Computed values

* HfSiC$_{2}$ (space group Pmc2$_{1}$): HSE (remark: doubtful: it includes the strain energy of another functional's geometry) formation energy -0.22 eV/atom
* Y$_{3}$As$_{2}$ (space group R$\bar{3}$m): GGA-PBEsol formation energy -1.19 eV/atom
* TiRu3Al5 (space group Imm2): WC (remark: doubtful: it includes the strain energy of another functional's geometry) formation energy -0.30 eV/atom
* Sc$_{4}$Sb$_{2}$PTe (space group P4/mmm): r²SCAN formation energy -1.26 eV/atom
* Ti$_{3}$MoAl$_{8}$ (space group Cm): rMS-RPBEl (remark: doubtful: it includes the strain energy of another functional's geometry) formation energy -0.36 eV/atom
* Mg$_{2}$Cd$_{3}$AuCu$_{2}$ (space group C222): MS-B86bl (remark: doubtful: it includes the strain energy of another functional's geometry) formation energy -0.13 eV/atom
* Y$_{2}$TaNbSn$_{2}$ (space group P$\bar{4}$m2): r²SCAN formation energy -0.50 eV/atom
* Ca$_{2}$Se$_{3}$ (space group P$\bar{1}$): LDA formation energy -1.55 eV/atom
* Zr$_{2}$Nb$_{4}$Mo$_{2}$Si$_{3}$Ge (space group C2): GGA-PBEsol formation energy -0.55 eV/atom
* HgZn$_{3}$S$_{2}$Se$_{2}$ (space group R3m): GGA-PBEsol formation energy -0.57 eV/atom
* SnPt3S8 (space group C2/m): SOGGA (remark: doubtful: it includes the strain energy of another functional's geometry) formation energy -0.44 eV/atom
* AsAlNSb (space group P3m1): GGA-PBEsol formation energy 0.36 eV/atom
* TiWCSi (space group R3m): RPA@r2SCAN formation energy -0.32 eV/atom
* InYO$_{2}$ (space group Pmmm): r²SCAN formation energy -2.26 eV/atom
* Cs2IrF5 (space group P4/mmm): GGA-PBEsol formation energy -2.09 eV/atom
* Pt4Rh2NiAl7 (space group C2/m): SOGGA (remark: doubtful: it includes the strain energy of another functional's geometry) formation energy -0.93 eV/atom
* MnFe$_{4}$Co$_{2}$Pd (space group P4$_{2}$/mmc): MACE-MPA-0 (machine-learned potential) formation energy 0.08 eV/atom
* HfZrIr$_{2}$Co$_{2}$Tl$_{2}$ (space group P$\bar{4}$m2): LDA (remark: doubtful: it includes the strain energy of another functional's geometry) formation energy -0.22 eV/atom
* Ag2PdHg2Cl8 (space group C2/m): r2SCAN+rVV10 formation energy -0.73 eV/atom
* LaCu3Al2 (space group P6/mmm): r2SCAN+rVV10 (remark: doubtful: it includes the strain energy of another functional's geometry) formation energy -0.32 eV/atom
* Ga$_{7}$AlTeSe$_{7}$ (space group P3m1): MACE-MPA-0+D3(BJ) (machine-learned potential) formation energy -0.57 eV/atom
* Ca$_{2}$HfTi$_{3}$Ir$_{4}$ (space group C222): r²SCAN formation energy -0.82 eV/atom
* Ir3Ge (space group Pm-3m): RPA@PBEsol (remark: doubtful: it includes the strain energy of another functional's geometry) formation energy 0.05 eV/atom
* SrCl2 (space group P63/mmc): r2SCAN+D3(BJ) formation energy -2.76 eV/atom; vs observed: SrCl2 (Fm-3m): formation enthalpy -828.7 kJ/mol (298 K, experimental value from the JANAF tables)
* Ba$_{2}$MgZnN (space group P4/mmm): GGA-PBEsol formation energy -0.29 eV/atom
* RhCo$_{3}$Ag$_{2}$ (space group Amm2): r²SCAN formation energy 0.32 eV/atom
* KNa$_{4}$Br$_{5}$ (space group Immm): HSE formation energy -1.77 eV/atom
* InCuS (space group R$\bar{3}$m): SG4 (remark: doubtful: it includes the strain energy of another functional's geometry) formation energy 0.03 eV/atom
* Hf$_{2}$VTiO$_{8}$ (space group C222): GGA-PBEsol formation energy -3.16 eV/atom
* Sr$_{2}$Cu$_{2}$Al (space group R$\bar{3}$m): HSE (remark: doubtful: it includes the strain energy of another functional's geometry) formation energy -0.17 eV/atom
* Ca$_{2}$In (space group I4/mmm): optB88-vdW (remark: doubtful: it includes the strain energy of another functional's geometry) formation energy -0.37 eV/atom
* RaMgAsH (space group P3m1): SCAN+rVV10 formation energy -0.90 eV/atom